compound  symmetry  system  method  remark  result  lab value
Cu2ZnHfS4  I-42m  +0.8% biaxial strain parallel to (001)  DFT-PBEsol  doubtful  average high-frequency dielectric constant 8.602; zero-frequency electronic refractive index (directional average) 2.933  -
AlIn3O4  Amm2  -  PBEsol+D3(BJ)-ATM  -  average high-frequency dielectric constant 5.219; zero-frequency electronic refractive index (directional average) 2.284  -
LuInC3N6  R3  -  DFT-PBEsol  -  average high-frequency dielectric constant 4.121; zero-frequency electronic refractive index (directional average) 2.030; linear birefringence (e-ray index minus o-ray index) 0.603  -
CaC4Se4  I4_1/amd  -  r²SCAN+D3(BJ)  doubtful  average high-frequency dielectric constant 6.936; zero-frequency electronic refractive index (directional average) 2.634  -
Cs2Rb2CdP2  R-3m  -  DFT-PBEsol  doubtful  average high-frequency dielectric constant 5.230; direction-averaged lattice contribution to the thermal conductivity at 300 K 0.767 W m⁻¹ K⁻¹; phonon thermal conductivity κ_ph in the plane normal to c at 300 K 0.818 W m⁻¹ K⁻¹; lattice contribution to the c-axis thermal conductivity at 300 K 0.667 W m⁻¹ K⁻¹; isotropic average of the lattice thermal conductivity tensor at 300 K in the absence of isotopic disorder 0.769 W m⁻¹ K⁻¹; zero-frequency electronic refractive index (directional average) 2.287  -
Li2LuYSe4  P2/m  -  r²SCAN+D3(BJ)  -  average high-frequency dielectric constant 6.049; zero-frequency electronic refractive index (directional average) 2.459  -
BaCa2SeO6  R-3  +1% biaxial strain parallel to (0001)  r²SCAN+D4  -  average high-frequency dielectric constant 3.556; zero-frequency electronic refractive index (directional average) 1.886; linear birefringence (e-ray index minus o-ray index) -0.015  -
β-silicon nitride  -  ε_[11-20] = -1.5%, uniaxial  r²SCAN+D3(BJ)  -  average high-frequency dielectric constant 4.000; zero-frequency electronic refractive index (directional average) 2.000  Si3N4 (β, P63/m): refractive index = 2.05 (at 589 nm, least principal value, depends strongly on additives or impurities); unstrained Si3N4 (P63/m): electronic permittivity = 4
MgAg2SiS4  I-4  -  EV93  -  average high-frequency dielectric constant 5.126; zero-frequency electronic refractive index (directional average) 2.264; linear birefringence (e-ray index minus o-ray index) -0.077  -
MgCdZn2TeS3  Cm  -  DFT-PBEsol  doubtful  average high-frequency dielectric constant 6.363; zero-frequency electronic refractive index (directional average) 2.523  -
K2Mg2SbBi  P4mm  -  DFT-PBEsol  doubtful  average high-frequency dielectric constant 8.862; direction-averaged lattice contribution to the thermal conductivity at 300 K 2.398 W m⁻¹ K⁻¹; phonon thermal conductivity κ_ph in the plane normal to c at 300 K 3.141 W m⁻¹ K⁻¹; lattice contribution to the c-axis thermal conductivity at 300 K 0.912 W m⁻¹ K⁻¹; isotropic average of the lattice thermal conductivity tensor at 300 K in the absence of isotopic disorder 2.437 W m⁻¹ K⁻¹; zero-frequency electronic refractive index (directional average) 2.977  -
GaAlTe2  Pnma  -  DFT-PBEsol  doubtful  average high-frequency dielectric constant 14.59; direction-averaged lattice contribution to the thermal conductivity at 300 K 0.712 W m⁻¹ K⁻¹; isotropic average of the lattice thermal conductivity tensor at 300 K in the absence of isotopic disorder 0.714 W m⁻¹ K⁻¹; zero-frequency electronic refractive index (directional average) 3.820  -
CdAsS2Br  C2/m  -  DFT-PBEsol  doubtful  average high-frequency dielectric constant 9.335; zero-frequency electronic refractive index (directional average) 3.055  -
Mg2AsP3  C2  -  DFT-PBEsol  doubtful  average high-frequency dielectric constant 9.867; zero-frequency electronic refractive index (directional average) 3.141  -
Na2CdSnSe2S2  C2  -  DFT-r2SCAN  -  average high-frequency dielectric constant 4.495; zero-frequency electronic refractive index (directional average) 2.120  -
RbBaSb  P4/nmm  -  DFT-PBEsol  doubtful  average high-frequency dielectric constant 6.018; direction-averaged lattice contribution to the thermal conductivity at 300 K 1.158 W m⁻¹ K⁻¹; phonon thermal conductivity κ_ph in the plane normal to c at 300 K 1.276 W m⁻¹ K⁻¹; lattice contribution to the c-axis thermal conductivity at 300 K 0.923 W m⁻¹ K⁻¹; isotropic average of the lattice thermal conductivity tensor at 300 K in the absence of isotopic disorder 1.160 W m⁻¹ K⁻¹; zero-frequency electronic refractive index (directional average) 2.453  -